Simulation summary

LuH2Br [R-3m] by PET-OMAD-S+D3(BJ) (machine-learned potential) => Hill shear modulus 28.11 GPa, E_VRH 72.20 GPa, single-crystal elastic constant C11 153.3 GPa, single-crystal elastic constant C12 68.68 GPa, single-crystal elastic constant C13 16.87 GPa, single-crystal elastic constant C33 62.92 GPa
Mg2Zn4SSe5 [P3m1] by DFT-PBEsol => Hill shear modulus 21.57 GPa, E_VRH 57.72 GPa, single-crystal elastic constant C11 90.84 GPa, single-crystal elastic constant C12 45.46 GPa
W2Pt6CuAg3 [I4mm] by EAM (force field) => Hill shear modulus 45.37 GPa, E_VRH 125.1 GPa, largest normal-mode wavenumber at the simulation cell's Brillouin-zone center 196.4 cm^-1, ΔH_mix relative to WPt3Cu2 (P4/mmm) and WPt3Ag2 (P4/mmm) 10.55 meV per atom, ν_VRH 0.378, longitudinal wave velocity of the polycrystalline aggregate 3.660 km/s
Y2TeSe2 [C2/m] by PET-MAD-S 1.6 (machine-learned potential) => Hill shear modulus 27.26 GPa, E_VRH 66.35 GPa, largest normal-mode wavenumber at the simulation cell's Brillouin-zone center 210.8 cm^-1, ν_VRH 0.217, longitudinal wave velocity of the polycrystalline aggregate 3.897 km/s, polycrystalline shear wave velocity 2.343 km/s
Y2NiF8 [C2/m] by PET-OMat-S (machine-learned potential) => Hill shear modulus 36.83 GPa, E_VRH 95.92 GPa, ν_VRH 0.302, longitudinal wave velocity of the polycrystalline aggregate 5.457 km/s, polycrystalline shear wave velocity 2.905 km/s, Debye temperature (elastic) 406.4 K
LiSrBi [P4/nmm] by PET-MAD-S 1.6 (machine-learned potential) => Hill shear modulus 25.08 GPa, E_VRH 58.00 GPa, single-crystal elastic constant C11 62.35 GPa, single-crystal elastic constant C12 10.33 GPa, single-crystal elastic constant C13 17.56 GPa, single-crystal elastic constant C33 40.26 GPa
VRh8 [I4/mmm] by PET-OMAD-S (machine-learned potential) => Hill shear modulus 165.4 GPa, E_VRH 412.8 GPa, single-crystal elastic constant C11 511.7 GPa, single-crystal elastic constant C12 112.3 GPa, single-crystal elastic constant C13 193.9 GPa, single-crystal elastic constant C33 431.1 GPa
Mg2GaBiN4 [Pmc21] by DFT-PBEsol => Hill shear modulus 57.23 GPa, E_VRH 148.7 GPa, largest normal-mode wavenumber at the simulation cell's Brillouin-zone center 665.4 cm^-1, ν_VRH 0.299, longitudinal wave velocity of the polycrystalline aggregate 5.832 km/s, polycrystalline shear wave velocity 3.120 km/s
In2GaP2Sb [Cm] by DFT-PBEsol => Hill shear modulus 31.14 GPa, E_VRH 79.71 GPa, ν_VRH 0.280, Vickers hardness (empirical model) 4.702 GPa, longitudinal wave velocity of the polycrystalline aggregate 4.466 km/s, polycrystalline shear wave velocity 2.469 km/s
Li2ZnHfS4 [P-42m] by DFT-PBEsol => Hill shear modulus 14.23 GPa, E_VRH 38.53 GPa, single-crystal elastic constant C11 59.96 GPa, single-crystal elastic constant C12 42.83 GPa, single-crystal elastic constant C13 34.94 GPa, single-crystal elastic constant C33 52.62 GPa
Cs3K2LiBi2 [R-3m] by DFT-r2SCAN => Hill shear modulus 6.46 GPa, E_VRH 16.31 GPa, single-crystal elastic constant C11 24.50 GPa, single-crystal elastic constant C12 7.72 GPa, single-crystal elastic constant C13 2.36 GPa, single-crystal elastic constant C33 29.34 GPa
barium aluminate (BaAl2O4) [C2] by DFT-r2SCAN (remark: doubtful: the cell is unstable against strain in DFT) => Hill shear modulus 38.49 GPa, E_VRH 101.7 GPa, ν_VRH 0.321, longitudinal wave velocity of the polycrystalline aggregate 5.997 km/s, polycrystalline shear wave velocity 3.077 km/s, Debye temperature (elastic) 417.0 K; vs expt.: BaAl2O4 (P63): Debye temperature = 428 K (polycrystal, calorimetric, relaxation calorimetry)
ZrPd2Al5 [I4/mmm] by MACE-MPA-0 (machine-learned potential) => Hill shear modulus 74.68 GPa, E_VRH 189.3 GPa, single-crystal elastic constant C11 215.5 GPa, single-crystal elastic constant C12 83.16 GPa, single-crystal elastic constant C13 99.31 GPa, single-crystal elastic constant C33 227.0 GPa
FrKScAgCl6 [F-43m] by PET-MAD-S 1.6 (machine-learned potential) => Hill shear modulus 13.49 GPa, E_VRH 35.42 GPa, largest normal-mode wavenumber at the simulation cell's Brillouin-zone center 292.1 cm^-1, ν_VRH 0.313, longitudinal wave velocity of the polycrystalline aggregate 3.661 km/s, polycrystalline shear wave velocity 1.910 km/s
Au3TaSe2S2 [Cmm2] by PET-OMat-S (machine-learned potential) => Hill shear modulus 16.21 GPa, E_VRH 41.43 GPa, largest normal-mode wavenumber at the simulation cell's Brillouin-zone center 365.6 cm^-1, ΔH_mix relative to Au3TaSe4 (P-43m) and Au3TaS4 (P-43m) -0.607 meV per atom, ν_VRH 0.277, longitudinal wave velocity of the polycrystalline aggregate 2.698 km/s
Ti4C3As [P63/mmc] by PET-OMat-S (machine-learned potential) => Hill shear modulus 122.3 GPa, E_VRH 304.2 GPa, single-crystal elastic constant C11 345.3 GPa, single-crystal elastic constant C12 124.4 GPa, single-crystal elastic constant C13 123.5 GPa, single-crystal elastic constant C33 348.1 GPa
MgCd3HgSeTe4 [Cm] by DFT-PBEsol => Hill shear modulus 13.59 GPa, E_VRH 36.77 GPa, largest normal-mode wavenumber at the simulation cell's Brillouin-zone center 253.6 cm^-1, ΔH_mix relative to Cd4HgSeTe4 (Imm2) and Mg4HgSeTe4 (Imm2) 5.882 meV per atom, ν_VRH 0.353, longitudinal wave velocity of the polycrystalline aggregate 3.204 km/s
RbLiCuAs [P21/m] by PET-MAD-S 1.6 (machine-learned potential) => Hill shear modulus 12.19 GPa, E_VRH 31.62 GPa, largest normal-mode wavenumber at the simulation cell's Brillouin-zone center 368.8 cm^-1, ν_VRH 0.297, longitudinal wave velocity of the polycrystalline aggregate 3.341 km/s, polycrystalline shear wave velocity 1.796 km/s
W2Cu3Pt9Ni2 [Fmm2] by MACE-MPA-0 (machine-learned potential) => Hill shear modulus 82.83 GPa, E_VRH 222.8 GPa, largest normal-mode wavenumber at the simulation cell's Brillouin-zone center 210.4 cm^-1, ΔH_mix relative to WPt6Ni (P4/mmm) and WCu6Ni (P4/mmm) -53.26 meV per atom, ν_VRH 0.345, longitudinal wave velocity of the polycrystalline aggregate 4.466 km/s
Ca2PtAl3 [R-3m] by SevenNet-0 (machine-learned potential) => Hill shear modulus 22.05 GPa, E_VRH 60.67 GPa, single-crystal elastic constant C11 104.5 GPa, single-crystal elastic constant C12 63.60 GPa, single-crystal elastic constant C13 67.71 GPa, single-crystal elastic constant C33 127.8 GPa
La4BiAsSe2 [P2/m] by MACE-MPA-0 (machine-learned potential) => Hill shear modulus 32.93 GPa, E_VRH 83.38 GPa, ν_VRH 0.266
Bi2SSe2 [C2/m] by r2SCAN+D3(BJ) => Hill shear modulus 20.87 GPa, E_VRH 51.98 GPa, ν_VRH 0.245
Cs4LiAg3Ti2Te8 [C2] by PET-MAD-S 1.6 (machine-learned potential) => Hill shear modulus 9.27 GPa, E_VRH 23.76 GPa, largest normal-mode wavenumber at the simulation cell's Brillouin-zone center 338.3 cm^-1, ΔH_mix relative to Cs2Li2TiTe4 (C222) and Cs2Ag2TiTe4 (C222) -2.723 meV per atom, ν_VRH 0.282, longitudinal wave velocity of the polycrystalline aggregate 2.459 km/s
Ba2In3GaO8 [R-3m] by DFT-r2SCAN => Hill shear modulus 25.63 GPa, E_VRH 71.94 GPa, ν_VRH 0.404, longitudinal wave velocity of the polycrystalline aggregate 5.012 km/s, polycrystalline shear wave velocity 2.016 km/s, Debye temperature (elastic) 273.4 K
Ca2ZnCdAsP [Pm] by MACE-MPA-0 (machine-learned potential) => Hill shear modulus 21.54 GPa, E_VRH 56.07 GPa, largest normal-mode wavenumber at the simulation cell's Brillouin-zone center 228.5 cm^-1, ΔH_mix relative to Ca2ZnCdP2 (P2/m) and Ca2ZnCdAs2 (P2/m) 4.110 meV per atom, ν_VRH 0.301, longitudinal wave velocity of the polycrystalline aggregate 4.259 km/s
Pd3CuAu4 [Cmmm] by PET-OMAD-S (machine-learned potential) => Hill shear modulus 41.48 GPa, E_VRH 115.2 GPa, largest normal-mode wavenumber at the simulation cell's Brillouin-zone center 196.9 cm^-1, ΔH_mix relative to Pd3Cu5 (Cmmm) and Pd3Au5 (Cmmm) -1.118 meV per atom, ν_VRH 0.388, longitudinal wave velocity of the polycrystalline aggregate 3.789 km/s
Mg2Cu2HfSiO8 [C2/m] by MACE-MPA-0 (machine-learned potential) => Hill shear modulus 55.19 GPa, E_VRH 146.2 GPa, largest normal-mode wavenumber at the simulation cell's Brillouin-zone center 670.1 cm^-1, ν_VRH 0.324, longitudinal wave velocity of the polycrystalline aggregate 6.154 km/s, polycrystalline shear wave velocity 3.137 km/s
TaNbMo12 [R-3] by PET-OMat-S (machine-learned potential) => Hill shear modulus 101.6 GPa, E_VRH 267.1 GPa, single-crystal elastic constant C11 370.6 GPa, single-crystal elastic constant C12 167.5 GPa, single-crystal elastic constant C13 183.5 GPa, single-crystal elastic constant C33 346.1 GPa
MoInO4 [C2/c] by MACE-MPA-0 (machine-learned potential) => Hill shear modulus 44.84 GPa, E_VRH 120.2 GPa, ν_VRH 0.340, longitudinal wave velocity of the polycrystalline aggregate 5.438 km/s, polycrystalline shear wave velocity 2.679 km/s, Debye temperature (elastic) 389.3 K
In5P3As2 [C2] by DFT-PBEsol => Hill shear modulus 29.94 GPa, E_VRH 77.41 GPa, ν_VRH 0.293, Vickers hardness (empirical model) 4.521 GPa, longitudinal wave velocity of the polycrystalline aggregate 4.464 km/s
RaSr3S4 [Cmmm] by DFT-PBEsol => Hill shear modulus 30.32 GPa, E_VRH 75.65 GPa, ν_VRH 0.248
In6PAs5 [Cm] by SevenNet-0 (machine-learned potential) => Hill shear modulus 18.05 GPa, E_VRH 47.56 GPa, largest normal-mode wavenumber at the simulation cell's Brillouin-zone center 280.4 cm^-1, ν_VRH 0.317, Vickers hardness (empirical model) 2.726 GPa, longitudinal wave velocity of the polycrystalline aggregate 3.593 km/s